Calculated properties

| Formula | Symmetry | System | Functional | Remark | Result | measured |
|---|---|---|---|---|---|---|
| zinc-blende cadmium sulphide | - | - | hybrid DFT (HSE06) | - | calculated band gap Eg 2.1 eV | band gap 2.5 eV (cubic, 298 K) |
| Heusler ZrPd2Al | Fm-3m | under biaxial strain of +1% in the (001) plane | hybrid DFT (HSE06) | - | lowest Γ-point phonon frequency excluding acoustic modes (imaginary reported as negative) 42.06 cm^-1 | - |
| PtPdAl2 | Fm-3m | - | DFT (r2SCAN) | - | electron mean free path at 300 K 11.78 nm | - |
| NaScCdCl6 | P3 | - | r2SCAN+SOC | - | CBM effective mass 2.11 m₀ | - |
| CaCd2ZnSe4 | R3m | P = 1 GPa | DFT (r2SCAN) | without LO-TO splitting | top zone-centre optical mode 264 cm^-1 | - |
| Sr2ZnAl | R3m | - | DFT (r2SCAN) | - | D_calc 3.083 g/cm^3; average distance from each atom to its closest neighbor 2.984 angstrom; a 4.490 angstrom; c-axis length 24.77 angstrom; avg. NN distance at the Zn site (3 neighbors) 2.592 angstrom | - |
| InGa4P2As3 | R3m | under biaxial strain of +2.4% in the (0001) plane | MACE-MPA-0 (machine-learned potential) | without LO-TO splitting | top zone-centre optical mode 341 cm^-1 | - |
| Ga3AlP2As2 | Pmm2 | at 0.5 GPa | GFN1-xTB (tight binding) | - | cell volume per atom 22 Å³/atom | - |
| Ag2AuAsSe4 | I-4 | - | DFT (r2SCAN) | - | lowest Γ-point phonon frequency excluding acoustic modes (imaginary reported as negative) -30.65 cm^-1 | - |
| Zr5Zn | P-62m | [1-100], [11-20] shear strain component = +0.75% | DFT-PBEsol | - | D(E) averaged from about 0.2 eV below to about 0.2 eV above EF 0.971 states/eV per atom; energy difference ΔE with respect to the unstrained lattice 0.172 meV per atom; τ 0.343 GPa | - |
| gallium(III) telluride (Ga2Te3) | I4_1md | under biaxial strain of -1.5% in the (001) plane | DFT-PBEsol | doubtful | ε∞ (isotropic average) 8.604; static refractive index n(0) averaged over directions 2.933 | - |
| AgCOBr | Pmn2_1 | - | rVV10 | without LO-TO splitting | top zone-centre optical mode 2063 cm^-1 | - |
| Hg3SSe2 | Cc | - | BEEF-vdW | - | cell volume per atom 31 Å³/atom | - |
| Pb2SnI6 | R-3m | - | rVV10 | - | CBM effective mass 0.31 m₀ | - |
| NbNiCuIn | F-43m | - | BLYP | - | ΔHf 0.1 eV/atom | - |
| tungsten diphosphide (WP2) | Immm | - | DFT (r2SCAN) | - | cell volume per atom 15 Å³/atom | WP2 (Cmc21): volume 14.64 Å³/atom (diffraction) |
| ZrTaMo2Ge2 | P4mm | - | DFT (r2SCAN) | - | D_calc 10.00 g/cm^3; average distance from each atom to its closest neighbor 2.686 angstrom; a 3.745 angstrom; c-axis length 7.211 angstrom; avg. NN distance at the Mo site (8 neighbors) 2.679 angstrom | - |
| Sr2CuZn | R3m | - | DFT-PBEsol | - | cell volume per atom 31 Å³/atom | - |
| HRhTe2 | Pmn2_1 | - | r2SCAN+D3(BJ) | - | D(E) averaged from about 0.2 eV below to about 0.2 eV above EF 0.245 states/eV per atom | - |
| trimanganese silicide (Mn3Si) | Pm-3m | at the lattice parameters of Mn3Ge | hybrid DFT (HSE06) | doubtful; without LO-TO splitting | top zone-centre optical mode 226 cm^-1 | - |
| NbCo2Cu | Fm-3m | - | hybrid DFT (HSE06) | doubtful: a missing or small moment may come from starting with too little spin, or none | lowest Γ-point phonon frequency excluding acoustic modes (imaginary reported as negative) 211.1 cm^-1 | - |
| KBeSb | P-6m2 | - | PET-OMAD-S (machine-learned potential) | - | elastic stiffness c44 14.01 GPa; Hill-averaged Poisson ratio 0.198; longitudinal acoustic velocity (polycrystalline average) 4.440 km/s; transverse elastic wave velocity in the polycrystal 2.725 km/s; Debye temperature from elastic constants 298.6 K | - |
| CdZn2HgSe3Te | Cm | - | DFT (r2SCAN) | - | cell volume per atom 27 Å³/atom | - |
| BeHgS2 | P-4m2 | - | vdW-DF3-opt2 | - | hole effective mass (harmonic mean over directions) 0.299 m₀; Voigt–Reuss–Hill shear modulus 29.13 GPa; Young's modulus (Voigt–Reuss–Hill average) 77.19 GPa; elastic stiffness c11 115.5 GPa; elastic stiffness c12 35.50 GPa | - |
| Mg4ZnS2Se3 | Imm2 | - | DFT (r2SCAN) | - | lowest Γ-point phonon frequency excluding acoustic modes (imaginary reported as negative) 52.68 cm^-1; ε∞ (isotropic average) 4.389; static refractive index n(0) averaged over directions 2.095 | - |
| La4Mg3Ga | R-3m | - | DFT (r2SCAN) | - | cell volume per atom 30 Å³/atom | - |
| CuZnAl4 | I41/amd | - | DFT-PBEsol | - | ρ(300 K) 7 micro-ohm cm | - |
| Ga2SSe2 | I4_1md | - | rev-vdW-DF2 | - | calculated band gap Eg 1.7 eV | - |
| TiPt6Si4 | P-6m2 | - | hybrid DFT (HSE06) | - | D(E) averaged from about 0.4 eV below to about 0.4 eV above EF 0.278 states/eV per atom | - |
| AuAs3O8 | C2/m | - | vdW-DF3-opt1 | - | cell volume per atom 14 Å³/atom | - |
| Ca2AgAuP2 | C2/m | - | HISS | - | cell volume per atom 21 Å³/atom | - |
| LaCuSnS3 | P2_1/m | under biaxial strain of +2% in the (001) plane | DFT-PBEsol | - | cell volume per atom 23 Å³/atom | - |